Computed values

EuRh6Si4 (space group P-6m2) by DFT (r2SCAN) => total magnetic moment per atom 0.61 Bohr magnetons per atom
hexagonal Ir3 La2 Ru1 (space group P6_3/mmc) by DFT (r2SCAN) => Drude plasma frequency 3.28 eV, r.m.s. Fermi speed 3.87 ×10⁵ m/s, λ × ρ0 18.2 ×10⁻¹⁶ Ω m², lowest Drude plasma frequency 2.42 eV, maximum plasma energy ħω_p 4.54 eV, ρ × λ (best axis) 9.82 ×10⁻¹⁶ Ω m²
tetragonal Al3 Ta1 Zr4 (space group I4/mcm) by DFT (r2SCAN) => main component Vzz of the EFG tensor at Zr 3.86 ×10²¹ V/m², EFG asymmetry (Zr) 0.58, size of the Zr NMR quadrupolar coupling CQ 16.4 MHz, maximum zirconium nuclear quadrupole resonance (NQR) frequency 4.66 MHz, main component Vzz of the EFG tensor at Ta 14.3 ×10²¹ V/m², EFG asymmetry (Ta) 0.00
orthorhombic Ba3 Np1 O9 Y2 (space group Immm) by r2SCAN+U => energy above the convex hull 5 meV/atom, volumetric mass density 6.52 g/cm³
cubic Pt1 Ti3 (space group Pm-3n) by DFT (r2SCAN) => real part of the dielectric function at 633 nm -11, ε″(633 nm) 27
monoclinic Fe1 N2 Sr2 (space group C2/m) by DFT (r2SCAN) => stiffness coefficient c44 24.2 GPa, stiffness coefficient c55 25.9 GPa, stiffness coefficient c66 28.2 GPa, stiffness coefficient c15 13.6 GPa, stiffness coefficient c25 -5.5 GPa, stiffness coefficient c35 19.6 GPa
2H-tungsten(IV) sulfide (space group P6_3/mmc) by r2SCAN+rVV10 => elastic shear modulus 34.9 GPa, Young modulus 87.1 GPa, Poisson ratio (ν) 0.25, volumetric mass density 7.48 g/cm³, bulk modulus B 35.0 GPa, universal elastic anisotropy index 12 [measured: density 7.5 g/cm³ (C7), bulk modulus 61 GPa; WS2 (P63/mmc): Young's modulus 302.4 GPa (monolayer)]
AcNpN3 (space group R-3c) by DFT (r2SCAN) => unsigned on-site spin magnetic moment (Np, w/ SOC) 1.15 μB
trigonal Ba1 Ga1 Ir1 O6 (space group P312) by DFT (r2SCAN) => energy above the convex hull 83 meV/atom, E_coh per atom 4.83 eV per atom, volumetric mass density 6.17 g/cm³, formation energy E_f calculated with spin–orbit coupling (SOC) -1.612 eV per atom
tetragonal Cu1 Pd6 Sc1 (space group P4/mmm) by DFT (r2SCAN) => formation energy per atom -0.45 eV per atom
orthorhombic Ag2 Cl4 Li1 Na1 (space group Pmn2_1) by hybrid DFT (HSE06) => theoretical band-gap energy 2.82 eV
Y2Zn5Ga3 (space group Ibam) by DFT (r2SCAN) => main component Vzz of the EFG tensor at Y 4.12 ×10²¹ V/m², EFG asymmetry (Y) 0.08
trigonal Ag1 In3 La2 (space group P3m1) by DFT (r2SCAN) => Ag–In nearest-neighbor distance 2.88 angstrom, shortest In–In distance 2.96 angstrom, La–Ag nearest-neighbor distance 3.25 angstrom, La–In nearest-neighbor distance 3.30 angstrom
orthorhombic Ag5 Al1 Y6 (space group Cmmm) by DFT (r2SCAN) => width of the hyperbolic frequency range 0.00 eV, average interband contribution to Im(ε) in the 800–2500 nm range 32
monoclinic Cl6 Pb2 Zn1 (space group C2/c) by r2SCAN+rVV10 => main component Vzz of the EFG tensor at Pb 10.3 ×10²¹ V/m², EFG asymmetry (Pb) 0.92, main component Vzz of the EFG tensor at Zn -5.40 ×10²¹ V/m², EFG asymmetry (Zn) 0.55, size of the Zn NMR quadrupolar coupling CQ 15.9 MHz, maximum zinc nuclear quadrupole resonance (NQR) frequency 4.54 MHz
rhombohedral Ba2 Cu5 Zn12 (space group R-3m) by DFT (r2SCAN) => C_abs/V of a small sphere in water (400–700 nm) 16 μm²/μm³, C_abs/V of a small sphere in water (700–1350 nm) 3.1 μm²/μm³
Rb3GdI4Br2 (space group C2) by hybrid DFT (HSE06) => theoretical min. direct gap 4.55 eV, theoretical E_gap with SO coupling 4.12 eV
cubic Ra2CmTaO6 (space group Fm-3m) by DFT (r2SCAN) => ⟨q_Bader⟩(Ra) 1.62 e, mean net atomic charge of curium from Bader analysis 2.07 e, ⟨q_Bader⟩(Ta) 2.99 e, ⟨q_Bader⟩(O) -1.38 e
C18H15BrNO3P (space group P-1) by r2SCAN+rVV10 => main component Vzz of the EFG tensor at P -4.86 ×10²¹ V/m², EFG asymmetry (P) 0.18, main component Vzz of the EFG tensor at N -8.34 ×10²¹ V/m², EFG asymmetry (N) 0.35, size of the N NMR quadrupolar coupling CQ 4.12 MHz, maximum nitrogen nuclear quadrupole resonance (NQR) frequency 3.45 MHz
rhombohedral Mg9 Si5 (space group R-3c) by DFT (r2SCAN) => average Bader volume per Mg atom 6.8 Å3, average Bader volume per Si atom 41.6 Å3
Ra2AmIrO6 (space group Fm-3m) by DFT (r2SCAN) => PDOS(EF) of radium 6d orbitals per eV per atom of Ra 0.009, PDOS(EF) of americium 6d orbitals per eV per atom of Am 0.037, PDOS(EF) of americium 5f orbitals per eV per atom of Am 1.13, PDOS(EF) of iridium 5d orbitals per eV per atom of Ir 0.42, PDOS(EF) of oxygen 2p orbitals per eV per atom of O 0.094
MgIr3 (space group Imm2) by DFT (r2SCAN) => average volume per atom 14.4 Å^3/atom
orthorhombic strontium selenogallate (space group Cccm) by r2SCAN+rVV10 => stiffness coefficient c44 15.4 GPa, stiffness coefficient c55 20.3 GPa, stiffness coefficient c66 25.6 GPa
tetragonal Mn1 Zn2 (space group I4_1/amd) by DFT (r2SCAN) => highest spin moment in any atom-centred sphere 3.55 μB, mean spin-splitting energy over the uppermost 1 eV of the occupied bands 0.216 eV, avg. spin splitting (CBM to CBM + 1 eV) 0.25 eV, maximum current spin polarization 28 %, ΔE (lowest non-altermagnetic order minus lowest altermagnetic order) 8.2 meV per magnetic atom
Ca3Al2TiO8 (space group P21) by r2SCAN shifted to the HSE06 gap => zero-frequency electronic refractive index 1.90, electronic contribution to the dielectric constant 3.60, refractive index at a wavelength of 589 nm 1.93, Δn (long-wavelength limit) 0.031, birefringence at a wavelength of 589 nm 0.034, Abbe value 35
rhombohedral Sc1 Sn4 Ti6 (space group R-3m) by DFT (r2SCAN) => 5p orbital population per Sn atom (occupied states) 3.2, Sn 5p-band center vs. EF (occupied states) -2.85 eV
monoclinic C8H12Br2Se (space group C2/c) by hybrid DFT (HSE06) => theoretical min. direct gap 3.52 eV, theoretical E_gap with SO coupling 3.52 eV
CsRbGeSe2S (space group C2/m) by r2SCAN+rVV10 => ⟨q_Bader⟩(Cs) 0.81 e, ⟨q_Bader⟩(Rb) 0.82 e, ⟨q_Bader⟩(Ge) 1.14 e, ⟨q_Bader⟩(Se) -0.86 e, ⟨q_Bader⟩(S) -1.05 e
trigonal diarsenic triselenide (space group P-31c) by r2SCAN+rVV10 => average volume per atom 24.3 Å^3/atom [measured: As2Se3 (P21/c): volume 25.93 Å³/atom (diffraction)]
Cs2Ce2PuS6 (space group C2/m) by r2SCAN+rVV10 => 5f orbital population per Pu atom (occupied states) 5.2, Pu 5f-band center vs. EF (occupied states) -0.77 eV, 3p orbital population per S atom (occupied states) 4.7, S 3p-band center vs. EF (occupied states) -2.49 eV
orthorhombic Hf1 Rh2 Zr1 (space group Cmcm) by DFT (r2SCAN) => real part of the dielectric function at 633 nm -0.21, ε″(633 nm) 20
tetragonal As3 Ge1 Pt4 Sr2 (space group P-4m2) by DFT (r2SCAN) => Pt–As nearest-neighbor distance 2.52 angstrom, Pt–Ge nearest-neighbor distance 2.53 angstrom, Sr–Ge nearest-neighbor distance 3.34 angstrom